cubic Cs3SO4F [P-43m] by vdW-DF3-opt2 => atomic volume 23 A^3/atom
orthorhombic BiN2F5 [Immm] by rVV10 => computed energy gap 2.1 eV
Zn2Ge [Fm-3m] by DFT (PBEsol) => C44 19.90 GPa, ν (Hill average) 0.403, longitudinal acoustic velocity (polycrystalline average) 3.778 km s⁻¹, speed of sound (shear waves, polycrystal) 1.524 km s⁻¹, Debye temperature from elastic wave velocities 198.0 K
monoclinic Bi3SbTe6 [Pm] by MACE-MPA-0+D3(BJ) (machine-learned potential) => E_f -0.2 eV/atom
Bi2STeSe [P2/m] by r²SCAN+rVV10 => computed minimum direct band gap 0.487 eV
MgZnO2 [P-4m2], -4.5% biaxial strain in the (001) plane by r²SCAN0 => computed minimum direct band gap 4.468 eV; vs experimental value: MgZnO2 (alloy, P63mc): band gap = 4.5 eV (film)
tetragonal InAu6 [P4/mmm] by r²SCAN+rVV10 => atomic volume 19 A^3/atom
antifluorite Li2O, [001] axis strained uniaxially by +4.5% by rigid-ion Morse (force field) => atomic volume 8 A^3/atom; vs experimental value: unstrained Li2O (Fm-3m): volume = 8.19 Å³/atom (diffraction)
monoclinic GaIn3P3As [Pm], -2.25% (001) biaxial strain, out-of-plane dimension fixed by HSE06 hybrid DFT => computed minimum direct band gap 1.395 eV, E(ε) − E(0) 13.80 meV atom⁻¹, mean in-plane normal stress in the tension-positive convention -4.127 GPa
tetragonal Pt3Ru [I4/mmm] by PET-MAD-S 1.6 (machine-learned potential) => E_f 0.0 eV/atom
tetragonal AuRhMg4 [P4/mmm] by HSE06 hybrid DFT => lowest Γ-point phonon frequency excluding acoustic modes (imaginary reported as negative) 52.81 cm-1
tetragonal ZnAuPt [I4mm] by DFT-LDA => E_f -0.3 eV/atom